PBEsol run on marcasite ferrous disulfide (Pnnm, no. 58) finished: volume = 13.0 Å³ per atom [lab value: volume = 13.61 Å³/atom (diffraction)]